Formula; Symmetry; Case; expt.; Theory; Remark; Result
tetragonal SnGeO₂; P4/nmm; neutral missing oxygen atom (next to 4 Ge), pure-element reservoirs, 32-atom supercell; -; r2SCAN+rVV10; -; formation energy 4.3 eV
orthorhombic TiNbP₂; Imm2; -; -; PBE; -; formation energy -1.0 eV per atom
gamma-titanium monoaluminide; P4/mmm; (110) face, 12.0 Å thick; -; PBE; -; "mean distance to the nearest neighbour 2.799 Å; distance between the film's outermost nuclei 9.932 Å; shortest distance between two atoms 2.786 Å"
monoclinic Pt₃Zn₃Al₂; Pm; lead atom occupying an aluminum lattice site (12-fold site), 1 out of 8; -; LDA; -; density of states within about 0.4 eV of the Fermi level 0.298 states/eV per atom
orthorhombic Zr₃TiN₂; Amm2; -; -; PET-OMat-S (machine-learned potential); -; lowest optical phonon at the zone centre (negative if imaginary) 151.4 cm⁻¹
CuPt-ordered InAlP2; R3m; (11-20) surface, 4.0 Å film; Al0.5In0.5P (alloy, F-43m): smallest direct gap 2.61 eV (film, 6e+17 carriers per cm³, p-type cladding layer in laser structure, photoreflectance); HSE06@PBE; -; calculated smallest direct gap 2.900 eV
hexagonal TiSnO₄; P6₃mc; -; -; MACE-MPA-0 (machine-learned potential); -; formation energy -2.3 eV per atom
orthorhombic ZrSn₂; Fddd; -; -; LDA; -; density of states within about 0.2 eV of the Fermi level 0.380 states/eV per atom
trigonal Ga₂TeSe; P3̄m1; atomically thin sheet, 3-layer slab; GaTe0.5Se0.5 (alloy, monoclinic, C2/m): band gap 1.8 eV (nanostructure, photoluminescence); HSE06@PBE; -; calculated smallest direct gap 1.334 eV
PbSiC2; P-4m2; -; -; HSE06@PBE; -; "calculated widest gap near the Fermi level 1.725 eV; calculated gap between filled and empty levels 1.725 eV"
rhombohedral HfNbCN; R3m; neutral missing hafnium atom, cell size N_atoms = 28; -; rev-vdW-DF2; -; density of states within about 0.4 eV of the Fermi level 0.268 states/eV per atom
B1 barium monoselenide; -; (110) face, 13.9 Å thick; bulk BaSe (NaCl type, Fm-3m): band gap 3.42 eV (single crystal, 2 K, indirect, X conduction band to Γ valence band); PBEsol+D3; -; calculated band gap 1.7 eV
orthorhombic SnGeSSe; Pmc2₁; atomically thin sheet, 3-layer slab; -; rev-vdW-DF2; -; cleavage energy 0.5 J/m²
cubic Al₄As₃P; P4̄3m; -; -; GFN1-xTB (tight binding); -; "longitudinal speed of sound in a polycrystal 5.579 km/s; transverse speed of sound in a polycrystal 2.947 km/s; elastic Debye temperature 352.5 K"
triclinic Nb₃Se₂S₄; P1; -; -; PBE; -; density of states within about 0.2 eV of the Fermi level 0.849 states/eV per atom
rock salt cadmium(II) selenide; -; (001) face, 14.3 Å thick; -; PBE; -; "mean distance to the nearest neighbour 2.819 Å; distance between the film's outermost nuclei 11.65 Å; shortest distance between two atoms 2.771 Å"
orthorhombic disodium metasilicate; Cmc2₁; nitrogen atom occupying an oxygen lattice site (4-fold site), 1 out of 18; -; LDA; -; substitution energy 5.2 eV
CrB-type CaSi; Cmcm; -; -; PBE; doubtful; mean Fermi velocity 3.478 10⁵ m/s
PbZnS2; Cm; (010) surface, 3.8 Å film; -; PW91; doubtful: the cells may differ in a second way, such as a distortion that only some of them made, so their differences needn't come from the stated change; surface energy 0.1 J/m²
rutile hafnium dioxide; P4₂/mnm; (001) face, 11.3 Å thick; -; PBE; -; "mean distance to the nearest neighbour 2.017 Å; distance between the film's outermost nuclei 9.675 Å; shortest distance between two atoms 1.941 Å"
rhombohedral GeSi₃C₃Sn; R3m; -; -; r2SCAN; doubtful: it includes the strain energy of another functional's geometry; formation energy 0.3 eV per atom
rhombohedral AuCrO₂; R3̄m; (112̄0) face, 9.1 Å thick; -; PET-OMat-S (machine-learned potential); -; surface energy 1.2 J/m²
BAs; P63/mmc; sheet, 1 layer; -; HSEsol; -; electron affinity 4.1 eV
B2 IrAl; Pm-3m; -; -; PBEsol; doubtful; density of states within about 0.4 eV of the Fermi level 0.258 states/eV per atom